Formula & Symmetry & System & Functional & Remark & Result & experiment \\
\hline
moissanite-6H (SiC) & - & started as P63mc & DFT-PBEsol & - & computed smallest direct gap 3.018 eV & SiC (cubic, F-43m): smallest direct gap = 6.0 eV (300 K) \\
Ga1 In1 S1 Se1 & - & free-standing 2D crystal, +2.4% uniaxial strain in its plane, at right angles to a shortest lattice vector & revPBE & - & computed smallest direct gap 1.331 eV & - \\
Co8 Nb1 Ta1 Ti2 & No. 160 & at 7.5 GPa & DFT-PBEsol & - & density of states within about 0.4 eV of the Fermi level 1.361 states/eV per atom & - \\
Se & No. 12 & at 1 GPa & DFT-PBE & - & volume 22.8 Å³ per atom & Se (P21/c) at ambient pressure: volume = 29.25 Å³/atom (150 K, diffraction) \\
Bi3 Ga1 O6 & No. 146 & - & DFT-PBEsol & - & computed smallest direct gap 2.376 eV & - \\
Au1 Te2 Y1 & No. 160 & - & PET-OMat-S (machine-learned potential) & without LO-TO splitting & highest zone-center phonon frequency 209 cm⁻¹ & - \\
Ba1 Cr1 Sb2 & No. 139 & +0.8% uniaxial strain along [001] & DFT-PBEsol & - & lattice constant a 4.310 Å; lattice constant c 24.83 Å; density 6.231 g/cm³; mean distance to the nearest neighbour 2.986 Å; shortest distance from Sb to its first shell of neighbours 2.701 Å; longest distance from Sb to its first shell of neighbours 3.048 Å & - \\
Au7 Ta1 & No. 229 & - & revPBE & - & density of states within about 0.2 eV of the Fermi level 1.500 states/eV per atom & - \\
Cu1 In5 S4 Se4 & No. 35 & -4.5% uniaxial strain along [010], other dimensions held & DFT-PBE & - & energy relative to the unstrained cell 10.71 meV/atom; uniaxial stress, positive in tension -2.796 GPa & - \\
Co3 Rh1 & No. 65 & +1.6% biaxial strain in the (010) plane & DFT-PBEsol & - & computed band gap 0.00 eV & - \\
Ge2 S1 Se1 & No. 166 & - & DFT (r2SCAN) & - & volume 20.8 Å³ per atom & - \\
Cd1 Hg1 Se2 & No. 156 & +2.4% uniaxial strain along [1-100], other dimensions held & DFT-PBE & - & mean distance to the nearest neighbour 2.717 Å; shortest distance from Hg to its first shell of neighbours 2.728 Å; longest distance from Hg to its first shell of neighbours 2.736 Å & - \\
Hf1 N1 & No. 194 & started as NiAs type & DFT-PBE & - & volume 12.1 Å³ per atom & Hf1 N1 (Fm-3m): volume = 11.53 Å³/atom (diffraction) \\
Hg2 Se1 Te1 & No. 160 & - & PET-OMAD-S (machine-learned potential) & without LO-TO splitting & highest zone-center phonon frequency 159 cm⁻¹ & - \\
nitratine (NaNO$_{3}$) & No. 167 & at 4 GPa & DFT (LDA) & - & computed smallest direct gap 3.174 eV & - \\
ZrHf2NbSi4 & Pmmm & - & DFT-PBEsol & - & formation energy -0.52 eV per atom & - \\
As2 Nb1 & No. 12 & started as C2/m & DFT-PBE & - & lattice constant a 9.437 Å; lattice constant b 3.410 Å; lattice constant c 7.865 Å; density 7.313 g/cm³; mean distance to the nearest neighbour 2.628 Å; β of the conventional cell 119.4 ° & a = 9.356, c = 7.797 Å (monoclinic C12/m1, powder XRD, on the paper's own axes), density = 7.41 g/cm³ (monoclinic) \\
Ag2MnSiO4 & P-3m1 & +4.5% biaxial strain in the (0001) plane & PBE+U & - & density of states within about 0.2 eV of the Fermi level 0.200 states/eV per atom; spin polarisation near the Fermi level 60.86 %; largest spin moment on one atom 3.451 μB & - \\
BaCaHf2O6 & I-42m & at 4.5 GPa & PW91 & - & volume 13.6 Å³ per atom & - \\
Co1 Ni1 Si4 & No. 12 & -1.2% uniaxial strain along [100] & DFT-PBEsol & - & density of states within about 0.4 eV of the Fermi level 0.181 states/eV per atom; energy relative to the unstrained cell 1.482 meV/atom; uniaxial stress, positive in tension -3.117 GPa & - \\
As2 In2 Sc1 Ta1 & No. 22 & - & PET-OMAD-S (machine-learned potential) & - & shear modulus (Hill average) 55.23 GPa; Young's modulus (Hill average) 141.5 GPa; Poisson's ratio (Hill average) 0.281; longitudinal speed of sound in a polycrystal 4.516 km/s; transverse speed of sound in a polycrystal 2.493 km/s; elastic Debye temperature 310.8 K & - \\
As1 Li3 & No. 194 & - & PBE+D3(BJ) & - & computed smallest direct gap 1.860 eV & - \\
Na & Im-3m & - & DFT-PBEsol & - & density of states within about 0.2 eV of the Fermi level 0.458 states/eV per atom; mean Fermi velocity 10.71 10⁵ m/s; shear modulus (Hill average) 2.73 GPa; Young's modulus (Hill average) 7.32 GPa; elastic constant C11 8.65 GPa; elastic constant C12 7.30 GPa & shear modulus = 2.53 GPa (bcc, 298 K), Young's modulus = 3.9 GPa (polycrystal, 295 K, nanoindentation), C11 = 7.39 GPa (cubic, single crystal, 299 K), C12 = 6.45 GPa (bcc, single crystal, 298 K) \\
Nb1 S3 Se1 Ta1 & No. 156 & - & PBE+D3(BJ) & - & density 6.394 g/cm³; mean distance to the nearest neighbour 2.487 Å; lattice constant a 3.333 Å; lattice constant c 12.12 Å; mean distance from the Nb site to its 6 nearest neighbours 2.473 Å & - \\
Cu1 In1 O1 Te1 & No. 25 & - & DFT-PBEsol & - & density of states within about 0.2 eV of the Fermi level 0.308 states/eV per atom; mean Fermi velocity 4.317 10⁵ m/s & - \\
Al1 Ga2 N3 & No. 146 & - & DFT-PBEsol & - & computed smallest direct gap 2.449 eV & Al1 Ga2 N3 (alloy, P63mc): band gap = 4.09 eV (film, photoluminescence peak) \\
C2 Nb2 Ta1 V1 & No. 8 & +3.6% uniaxial strain along [100] & SCAN & - & density of states within about 0.2 eV of the Fermi level 0.329 states/eV per atom & - \\
GeSi2O6 & C2 & +1% biaxial strain in the (001) plane & HSEsol & - & computed smallest direct gap 6.559 eV & - \\
Mn1 O3 Sr2 & No. 71 & - & SevenNet-0 (machine-learned potential) & - & volume 15.7 Å³ per atom & - \\
NaCl-type MnTe & - & - & DFT-PBEsol & not the ground state & density of states within about 0.2 eV of the Fermi level 0.699 states/eV per atom; mean Fermi velocity 5.444 10⁵ m/s; spin polarisation near the Fermi level -31.55 %; largest spin moment on one atom 3.993 μB & MnTe (NiAs type, P63/mmc): ordered moment = 5 μB (for Mn) \\
Cd3 S3 Se1 Zn1 & No. 160 & +0.8% biaxial strain in the (10-10) plane & PET-OMat-S+D3(BJ) (machine-learned potential) & - & lowest optical phonon at the zone centre (negative if imaginary) 47.17 cm⁻¹ & - \\
Al3 As1 P1 Sb1 & No. 156 & - & DFT-PBE & - & volume 24.7 Å³ per atom & - \\